First-principles data

## Li2UF8 (I4/mmm, no. 139)
r2SCAN results
density: 4.97 g/cm³
cohesive energy (E$_{coh}$): 4.74 eV per atom

## LiRhVO4 (Imma)
r2SCAN results
volume: 10 A^3/atom

## CaRu$_2$Os$_2$B$_4$ (P$\bar{4}$m2, no. 115)
PBE results
formation energy per atom: -0.2 eV per atom

## NaCl-type manganese mononitride, double counting: fixed, kelvin: 600
PBEsol+DMFT at 600 K with a fixed double counting, paramagnetic results
calculated paramagnetic-phase band gap from dynamical mean-field theory: 0.0 eV
maximum single-axis long-lived local moment of the paramagnetic phase from DMFT: 3.4 μB
highest DMFT-calculated instantaneous local moment along the quantization axis: 3.63 μB

## ordered NaBr$_{0.25}$Cl$_{0.75}$ (Pm$\bar{3}$m, no. 221)
r2SCAN results
r2SCAN electronic dielectric constant: 2.49

## TiBr$_2$F (P4$_2$/mmc, no. 131)
r²SCAN+rVV10 results
formation energy per atom: -2.2 eV per atom

## silver hexafluoroarsenate (AgAsF$_6$) (R$\bar{3}$m, no. 166)
r2SCAN results
volume: 13 A^3/atom

## Mn2Ni2AsP (P-4m2)
r2SCAN results
volume: 14 A^3/atom

## Mn$_6$FeOsIr$_2$ (I4$_1$md, no. 109)
r2SCAN results
density: 11.83 g/cm³
energy relative to competing phases: 49 meV/atom
cohesive energy (E$_{coh}$): 4.88 eV per atom
DOS at E$_F$: 0.52 per eV per atom

## iron(II) fluoride (FeF$_2$) (P2/m, no. 10)
r²SCAN+U+rVV10 results
calculated min. direct gap: 2.90 eV

## Li4CuCl5 (C2/m)
HSE06 results
calculated electronic band gap: 5.1 eV

## neodymium hydroxychloride (Nd(OH)$_2$Cl) (P2$_1$/m, no. 11)
r2SCAN results
volume: 13 A^3/atom
experiment: volume 12.58 Å³/atom (diffraction)

## CuHf2N3 (Cmcm)
HSE06 results
volume: 14 A^3/atom

## Cu$_2$HfTeS$_2$ (C2/m, no. 12)
r2SCAN results
density: 6.72 g/cm³
energy relative to competing phases: 117 meV/atom
cohesive energy (E$_{coh}$): 4.54 eV per atom

## CrRuBr$_6$ (P2/m, no. 10)
r²SCAN+U+rVV10 results
density: 4.94 g/cm³
energy relative to competing phases: 5 meV/atom

## Nb4Hg (R-3m)
r2SCAN results
volume: 19 A^3/atom